According to HSE06, BaSiF$_6$ (barium fluosilicate) [R$\bar{3}$m] has a computed smallest valence-to-conduction band separation at the same k-point of 10.30 eV.

At the HSE06 level, Ra$_2$SiO$_4$ [Pnma] shows a computed smallest valence-to-conduction band separation at the same k-point of 5.83 eV, a volumetric mass density of 7.53 g/cm^3 and a ΔE vs. competing phases of -76 meV atom⁻¹.

At the HSE06 level, Hf$_3$O$_4$H$_4$ [I4/mmm] shows a computed smallest valence-to-conduction band separation at the same k-point of 0.64 eV.

At the r²SCAN level, SrCo2GeO6 [P63/m] shows a computed smallest valence-to-conduction band separation at the same k-point of 2.36 eV.

At the r²SCAN+rVV10 level, ZnSbCl$_7$ [P$\bar{1}$] shows a computed smallest valence-to-conduction band separation at the same k-point of 2.09 eV.

At the HSE06 level, Lu$_2$CdS$_4$ [I$\bar{4}$2d] shows a computed smallest valence-to-conduction band separation at the same k-point of 2.85 eV. As measured, Lu2CdS4 (Fd-3m) has a band gap of 2.5 eV (powder, 300 K, optical).

According to HSE06, Gd$_2$Ge$_2$O$_7$ (gadolinium digermanate) [P1] has a computed smallest valence-to-conduction band separation at the same k-point of 5.21 eV and a computed band gap with SOC of 5.21 eV.

At the HSE06 level, Cs(N$_2$O$_3$)(NO$_3$) [P1] shows a computed smallest valence-to-conduction band separation at the same k-point of 3.22 eV and a computed band gap with SOC of 3.22 eV.